Calculations on PtAuSn8 (C222) with GGA-PBE yield a ΔHf of -0.17 eV atom⁻¹.
Calculations on ordered PbHf₀.₅Ti₀.₅O₃ (P4mm, tetragonal) with GGA-PBE yield a ΔHf of -2.44 eV atom⁻¹.
With LAK, we obtain for ordered Ba₀.₅Sr₀.₅RuO₃ (Imm2, orthorhombic) (remark: doubtful: it includes the strain energy of another functional's geometry) a ΔHf of -2.11 eV atom⁻¹.
Calculations on TiSn3S5Se3 (P3m1) with PET-OMAD-S+D3(BJ) (machine-learned potential) yield a ΔHf of -0.68 eV atom⁻¹.
With PBE+D3(BJ), we obtain for CdSnPBi (R3m, rhombohedral) (remark: doubtful: it includes the strain energy of another functional's geometry) a ΔHf of 0.03 eV atom⁻¹.
Calculations on CaSn₂ZnO₄ (P4mm, tetragonal) with DFT-LDA (remark: doubtful: it includes the strain energy of another functional's geometry) yield a ΔHf of -1.90 eV atom⁻¹.
Calculations on In₃Ga₄As₃Sb₄ (R3m, rhombohedral) with PET-OMAD-S (machine-learned potential) yield a ΔHf of -0.14 eV atom⁻¹.
With GGA-PBEsol, we obtain for ordered InSb₀.₅As₀.₅ (P-4m2, tetragonal) a ΔHf of -0.11 eV atom⁻¹.
Calculations on ScInGa₂O₆ (P3m1, trigonal) with GGA-PBEsol yield a ΔHf of -2.19 eV atom⁻¹.
Calculations on Y₂Bi₂AsCl (P3m1, trigonal) with PBE+D3(BJ) yield a ΔHf of -0.73 eV atom⁻¹.
Calculations on GaBAsBi (R3m) with r²SCAN (remark: doubtful: it includes the strain energy of another functional's geometry) yield a ΔHf of 0.24 eV atom⁻¹.
With GGA-PBEsol, we obtain for Ca₆CAs₂Te (P4/mmm, tetragonal) a ΔHf of -0.29 eV atom⁻¹.
Calculations on ordered PbZr₀.₅Ti₀.₅O₃ (I4/m, tetragonal) with GGA-PBE yield a ΔHf of -2.39 eV atom⁻¹.
Calculations on W2S3Se (P3m1) with LAK (remark: doubtful: it includes the strain energy of another functional's geometry) yield a ΔHf of -0.74 eV atom⁻¹.
Calculations on 4H-SrMnO3 (P63/mmc) with LAK (remark: not the ground state; doubtful: it includes the strain energy of another functional's geometry) yield a ΔHf of -2.62 eV atom⁻¹.
With GGA-PBEsol, we obtain for Zr4Nb2C3N3 (P-3m1) a ΔHf of -1.32 eV atom⁻¹.
Calculations on TaSSe (R3m, rhombohedral) with r²SCAN (remark: doubtful: it includes the strain energy of another functional's geometry) yield a ΔHf of -1.07 eV atom⁻¹.
Calculations on Ir₃ZnN (Pm-3m, cubic) with GGA-PBE yield a ΔHf of 0.49 eV atom⁻¹.
With MACE-MPA-0 (machine-learned potential), we obtain for ordered Hf₀.₅Zr₀.₂₅Ti₀.₂₅O₂ (P-42m, tetragonal) a ΔHf of -3.51 eV atom⁻¹.
With GGA-PBE, we obtain for BaSrZrSnO6 (P42/mmc) (remark: doubtful: it includes the strain energy of another functional's geometry) a ΔHf of -2.77 eV atom⁻¹.
With vdW-DF2, we obtain for YTaO4 (I-4m2) a ΔHf of -3.56 eV atom⁻¹. In experiments on YTaO4 (M' monoclinic, P2/c), the formation enthalpy is -2067 kJ/mol (powder, 298 K, oxide melt solution calorimetry with literature oxide enthalpies).
Calculations on CrMoN₂ (Cm, monoclinic) with GGA-PBE (remark: doubtful: it includes the strain energy of another functional's geometry) yield a ΔHf of -0.62 eV atom⁻¹.
Calculations on V₅NiO₉F₃ (Cm, monoclinic) with PBE+U yield a ΔHf of -2.49 eV atom⁻¹.
Calculations on spinel MgSc₂Se₄ (Fd-3m, cubic) with GGA-PBE yield a ΔHf of -1.59 eV atom⁻¹.